Calculated properties

With r2SCAN-L, we obtain for Cd$_{4}$AuRh (P4/mmm, no. 123) a DOS within ~0.4 eV of E$_{F}$ of 0.346 states/eV per atom.
With DFT-PBEsol, we obtain for Ti4CrMoCo2 (P4/mmm) (1 + 1 superlattice) a DOS within ~0.4 eV of E$_{F}$ of 0.978 states/eV per atom, a spin polarization P close to the Fermi level of -1.18 % and a maximum local spin moment of 0.256 μ_B.
Calculations on MoWFe2Pt4 (P4/mmm) (1 + 1 superlattice) with mBEEF yield a DOS within ~0.4 eV of E$_{F}$ of 0.542 states/eV per atom, a spin polarization P close to the Fermi level of -23.47 % and a maximum local spin moment of 3.211 μ_B.
Calculations on MnVNbZr (Pmma, no. 51) (2/2 superlattice) with BEEF-vdW yield a DOS within ~0.4 eV of E$_{F}$ of 1.054 states/eV per atom.
With DFT-PBEsol, we obtain for Y3PSbAs (Pmmn) (2 + 2 superlattice) (remark: doubtful: the k-mesh, or the interpolation on it, may be too coarse) a DOS within ~0.4 eV of E$_{F}$ of 0.144 states/eV per atom.
With DFT-PBEsol, we obtain for Al$_{2}$RuCu (P4/mmm, no. 123) (4/4 superlattice) a DOS within ~0.4 eV of E$_{F}$ of 0.450 states/eV per atom.
Calculations on NiCo (P4/nmm, no. 129) with DFT-PBEsol yield a DOS within ~0.4 eV of E$_{F}$ of 1.188 states/eV per atom, a spin polarization P close to the Fermi level of -61.07 % and a maximum local spin moment of 1.617 μ_B. Experimentally, NiCo (alloy, Fm-3m) has an ordered moment of 1.8 μB (for Co, neutron diffuse scattering).
With DFT-HSE06, we obtain for CoPt$_{2}$ (I4/mmm, no. 139) a DOS within ~0.4 eV of E$_{F}$ of 0.331 states/eV per atom, a spin polarization P close to the Fermi level of -9.15 % and a maximum local spin moment of 2.374 μ_B.